DFT results

ordered Mg0.5Zn0.5O (P-3m1), under uniaxial strain of -2.4% in the [11-20] direction | PBEsol | atomic volume 9.4 Å3/atom
Cu7Al2Ga2 (P-6m2) | PET-MAD-S 1.6 (machine-learned potential) | atomic volume 13.1 Å3/atom
LaAlO3 (I4/mcm) | SevenNet-0 (machine-learned potential) | atomic volume 11.1 Å3/atom [experimental value: LaAlO3 (Pm-3m): volume = 11.08 Å³/atom (diffraction)]
Ba2HfZrO6 (P4/mmm) | PBE | atomic volume 15.0 Å3/atom
Ga3P2As (P3m1) | PBEsol | atomic volume 20.9 Å3/atom
ZrP2 (P6/mmm) | LDA | atomic volume 15.6 Å3/atom [experimental value: ZrP2 (Pnma): volume = 16.69 Å³/atom (diffraction)]
Ru11Rh (Pmm2) | GFN1-xTB (tight binding) | atomic volume 14.1 Å3/atom
ordered PbS0.5Se0.5 (P4/nmm), under uniaxial strain of -0.8% in the [001] direction | PBEsol | atomic volume 26.9 Å3/atom
Bi3SbTe6 (R3m), (0001) in-plane biaxial strain of -2.4% | SevenNet-0+D3(BJ) (machine-learned potential) | atomic volume 32.3 Å3/atom
NaCd (Pmmn) | PBEsol | atomic volume 24.1 Å3/atom
ZrTi3Si2Ge2 (Pm), +1.6% biaxial strain in the (010) plane | MACE-MPA-0 (machine-learned potential) | atomic volume 16.5 Å3/atom
MoZn7 (Fm-3m) | PET-OMat-S (machine-learned potential) | atomic volume 15.0 Å3/atom
ScAl3O6 (Cm), (100) in-plane biaxial strain of +1.2% | rigid-ion Morse (force field) | atomic volume 10.0 Å3/atom
ordered Cd0.5Hg0.5S0.5Se0.5 (R3m), under uniaxial strain of +2.4% in the [0001] direction | PET-OMAD-S (machine-learned potential) | atomic volume 26.9 Å3/atom
In3PAsSb (Cm) | PBE | atomic volume 30.6 Å3/atom
Ba2TiSnO6 (Fm-3m) | LDA | atomic volume 12.9 Å3/atom
PtNiSi2 (Pmc2_1), under uniaxial strain of -1.2% in the [010] direction | PBEsol | atomic volume 13.3 Å3/atom
LaIrGe3 (I4mm), (001) in-plane biaxial strain of +1% | PBEsol | atomic volume 19.8 Å3/atom
ordered In0.2Ga0.8N (R3m), (0001) in-plane biaxial strain of -1.5% | GFN1-xTB (tight binding) | atomic volume 13.4 Å3/atom
cubic perovskite CsCaF3 (Pm-3m), (001) in-plane biaxial strain of -2% | LDA | atomic volume 16.9 Å3/atom
LaAgO2 (R-3m), under uniaxial strain of -1% in the [0001] direction | PET-OMAD-S (machine-learned potential) | atomic volume 18.8 Å3/atom
TmYAg2 (Fm-3m), -0.75% biaxial strain in the (111) plane | MACE-MPA-0 (machine-learned potential) | atomic volume 23.6 Å3/atom
ordered Zr0.5Ti0.5Si2 (Amm2) | PBEsol | atomic volume 15.2 Å3/atom
Ti3Ag (Pm-3m), (001) in-plane biaxial strain of -1% | EAM (force field) | atomic volume 17.9 Å3/atom [experimental value: unstrained Ti3Ag (P4/mmm): volume = 17.31 Å³/atom (diffraction)]